Task: estimate the HSE06 result for In2Al3P4Sb in Cm.
Answer: computed direct gap E_g,dir 2.043 eV

Task: estimate the evGW@r2SCAN result for BiSbS3 in C2/m.
Answer: computed direct gap E_g,dir 1.776 eV

Q: What does GGA-PBEsol give for CdMgS2 in I-42d (at the lattice parameters of PbMgS2)?
A: The computed direct gap E_g,dir is 1.439 eV.

Q: What does HSE06 give for Ca3Ga2O6 in I4/mmm (uniaxially strained by +2% along [100])?
A: The computed direct gap E_g,dir is 4.038 eV and the median energy of optical excitations is 10.33 eV.

Task: estimate the HSE06+D3(BJ) result for C6N6O3 in P21/c (at 4 gigapascals).
Answer: computed direct gap E_g,dir 4.977 eV

Q: What does LDA give for Li3VO4 (lithium orthovanadate) in P2/c (uniaxial ε_[010] = -3%, ε_⊥ = 0)?
A: The computed direct gap E_g,dir is 2.443 eV.
Experimentally, unstrained Li3VO4 (Pmn21) has an optical gap of 3.87 eV (single crystal, UV-visible transmission edge).

Q: What does HSE06 give for In2Al6Sb5As3 in P3m1?
A: The computed direct gap E_g,dir is 0.367 eV and the median energy of optical excitations is 4.301 eV.

Q: What does HSE06 give for ScY2Ga2N5 in Imm2?
A: The computed direct gap E_g,dir is 2.604 eV.

Q: What does GGA-PBEsol give for Mg2ZnHgSe4 in Cm (-1% uniaxial strain along [100])?
A: The computed direct gap E_g,dir is 1.013 eV.

Task: estimate the GW (G₀W₀@r2SCAN) result for AlSBr in R3m.
Answer: computed direct gap E_g,dir 4.834 eV

Task: estimate the mTASK result for Na2SiMoN4 in I-4 (+1.5% biaxial strain in the (001) plane).
Answer: computed direct gap E_g,dir 3.472 eV

Task: estimate the mTASK result for chalcopyrite CuBS2 (-1.6% biaxial strain parallel to (100)).
Answer: computed direct gap E_g,dir 2.314 eV
Experiment gives unstrained CuBS2 (I-42d) a band gap of 3.61 eV (powder, UV-Vis diffuse reflectance).

Task: estimate the HSE03 result for Ag2LiSbTe4 in I-42m.
Answer: computed direct gap E_g,dir 0.509 eV

Task: estimate the HSE12 result for Pb2HgZn2Te5 in R3m.
Answer: computed direct gap E_g,dir 1.490 eV

Task: estimate the HSE06@PBE result for KBaGeO3F in P-6m2.
Answer: computed direct gap E_g,dir 4.587 eV

Task: estimate the r2SCAN+D3(BJ) result for C31H16Br2N9 in P-1 (at 1.5 gigapascals) (remark: doubtful: the gap is so narrow that the bands may be crossed or inverted).
Answer: computed direct gap E_g,dir 0.062 eV

Task: estimate the HSE06 result for Cs4Au2AsP in Amm2.
Answer: computed direct gap E_g,dir 1.508 eV and hole effective mass (harmonic mean over directions) 0.909 mₑ

Q: What does DSH give for Cs3RbOBr2 in Immm?
A: The computed direct gap E_g,dir is 3.707 eV.

Task: estimate the r²SCAN result for Zr3Si3N8 in R3.
Answer: computed direct gap E_g,dir 2.857 eV

Task: estimate the HISS result for MgGe2Sn2O5 in Cm.
Answer: computed direct gap E_g,dir 2.888 eV

Task: estimate the r²SCAN result for HfAl2F8 in C2/m (-1% biaxial strain parallel to (010)).
Answer: computed direct gap E_g,dir 2.905 eV

Q: What does PBE0 give for InSc4N5 in I4/m (+0.75% biaxial strain parallel to (001))?
A: The computed direct gap E_g,dir is 3.260 eV.

Q: What does B1WC give for Al2Ga2S5Se in C2?
A: The computed direct gap E_g,dir is 2.253 eV.

Task: estimate the GGA-PBEsol result for B-tantala (-2% biaxial strain parallel to (100)).
Answer: computed direct gap E_g,dir 3.217 eV
Experiment gives unstrained Ta2O5 (Amm2) a band gap of 4.0 eV (powder, diffuse reflectance).